According to r²SCAN+U, MnMgSrO3 [#44] has a net moment of 0.00 μB/atom.

According to Boltzmann equation in PET-MAD, on a structure that the potential relaxed and DFT didn't, TlF3 (thallium(III) fluoride) [#62] (temperature: 300) has a mean lattice thermal conductivity at 300 K by the Boltzmann equation in a learned potential of 2.40 W/(m K), a lattice thermal conductivity in its best direction at 300 K by the Boltzmann equation in a learned potential of 3.02 W/(m K), a lattice thermal conductivity in its worst direction at 300 K by the Boltzmann equation in a learned potential of 2.09 W/(m K), a ratio of the best direction's lattice thermal conductivity to the worst's at 300 K by the Boltzmann equation in a learned potential of 1.44, a mean lattice thermal conductivity with one isotope of each element at 300 K by the Boltzmann equation in a learned potential of 2.40 W/(m K) and a mean width of the phonons, as a share of their frequency, at 300 K by the Boltzmann equation in a learned potential of 5.21 %.

According to HSE, NbBiNa2O6 [#14] has a volume of 12.2 Å³/atom.

According to HSE, ZnRb4P2 [#166] has a volume of 38.9 Å³/atom.

According to r²SCAN, Ba2InTaO6 [Fm-3m] (temperature: 300) has a lattice thermal conductivity along c at 300 K by the Boltzmann equation in r2SCAN of 6.91 W/(m K).

When KTaO3 (Pm-3m) is measured, the smallest direct gap is 4.35 eV (single crystal, spectroscopic ellipsometry) and the density is 7.013 g/cm³ (perovskite type, X-ray cell volume). At the HSE level, KTaO3 [Pm-3m] shows a calculated least direct gap of 4.24 eV, a density of 7.03 g/cm³ and an energy above competing phases of -65 meV/atom.

According to HSE06+D3, BeMgP2S6 [#163] has a net moment of 0.00 μB/atom.

According to r²SCAN's bands fitted to HSE06's (with spin-orbit coupling), VAuCu2Se4 [#112] has a band gap of the bands used, in HSE06 with spin-orbit coupling of 1.44 eV.

At the r²SCAN level, CuBe2BS4 [Pmn21] shows an electronic permittivity of 6.13, a lowest optical vibration at Γ of 99 cm⁻¹, a highest vibration at Γ, with the longitudinal shift of 713 cm⁻¹ and a mean frequency of the polar vibrations of 554 cm⁻¹.

According to r²SCAN+rVV10, Cs4Fe3AuAl3H18 [R3] has a volume of 13.5 Å³/atom.

According to r²SCAN+rVV10, the Ca2Na2N (01-13) surface [#164] has a surface energy of 0.49 J/m2.

According to r²SCAN+rVV10, YO2F [#187] has an energy of formation of -2.75 eV/atom.

At the Meep, on r²SCAN level, TiTaB2 [I41md] shows a contrast of the mask's dense lines of 96.4 % and a mask's difference in best focus between two pitches of 5.5 nm.

At the G0W0 from r²SCAN (with r²SCAN's spin-orbit coupling added) level, NbOI2 (niobium oxide diiodide) [#5] shows a calculated least direct gap by G0W0 with spin-orbit coupling of 1.91 eV and a calculated excess of the least direct gap over the band gap by G0W0 with spin-orbit coupling of 0.08 eV.

According to r²SCAN, ReB [#187] has a density of 15.47 g/cm³, an energy above competing phases of 47 meV/atom, a cohesive energy of 7.18 eV/atom and a states at Fermi level of 0.26 per eV per atom.

At the r²SCAN level, AlFe4Si3 [#123] shows an energy of formation of -0.29 eV/atom.

According to r²SCAN+rVV10, the SnRb2Te4 (100) surface [#62] has a surface energy of 0.27 J/m2.

At the r²SCAN+rVV10 level, the In3KCl6 (010) surface [#26] (remark: perhaps lowered by a distortion) shows a surface energy of 0.12 J/m2.

According to HSE, UAgS3 [#148] has a calculated least direct gap of 2.01 eV and a calculated band gap with spin-orbit coupling of 1.69 eV.

According to HSE, Cu6NaKS4 [#8] has a calculated least direct gap of 1.43 eV.

At the Boltzmann equation in PET-MAD, on a structure that the potential relaxed and DFT didn't level, Mg2CaP2 [#164] (temperature: 300) shows a share of the lattice thermal conductivity that is tunnelling between modes at 300 K by the Boltzmann equation in a learned potential of 1.34 %, a share of the heat-carrying phonons' scattering that is by four-phonon collisions at 300 K by the Boltzmann equation in a learned potential of 6.4 %, a free path beyond which half of the heat is carried at 300 K by the Boltzmann equation in a learned potential of 30.5 nm, a lattice thermal conductivity along a at 300 K by the Boltzmann equation in a learned potential of 8.56 W/(m K), a lattice thermal conductivity along b at 300 K by the Boltzmann equation in a learned potential of 8.56 W/(m K) and a lattice thermal conductivity along c at 300 K by the Boltzmann equation in a learned potential of 7.01 W/(m K).

At the r²SCAN+rVV10 level, the Sn2TlBr5 (211) surface [#140] shows a surface energy of 0.26 J/m2.

At the r²SCAN level, Hf2MnS4 [#227] shows a density of 6.23 g/cm³, an energy above competing phases of 54 meV/atom, a cohesive energy of 5.49 eV/atom and a states at Fermi level of 0.51 per eV per atom.

At the HSE06 with independent particles, at long wavelengths level, ZrOS [R-3m] shows a long-wave birefringence by independent particles on HSE06's bands of 0.165 and a long-wave refractive index by independent particles on HSE06's bands of 2.33.